Simulation summary

| Compound | Symmetry | System | Method | Remark | Result | experimental value |
|---|---|---|---|---|---|---|
| tetragonal TiV$_4$Si$_3$ | I4/mcm | -1.5% (001) biaxial strain | GGA-PBE | - | out-of-plane strain normal to (001) 1.123 % | - |
| Hf$_4$Se$_3$S$_3$Te$_2$ | - | 2D sheet | r²SCAN | doubtful | vacuum work function 5.03 eV | - |
| tetragonal HfO$_2$ | P4$_2$/nmc | under 12 GPa | LDA | - | cell volume per atom 10.0 Å³/atom | HfO2 (P21/c) at ambient pressure: volume = 11.53 Å³/atom (diffraction) |
| InBiSb$_4$Se$_6$Te$_3$ | - | 2D sheet, under an in-plane biaxial strain of +2.4% | GGA-PBEsol | - | calculated E$_{gap}$ 0.61 eV | - |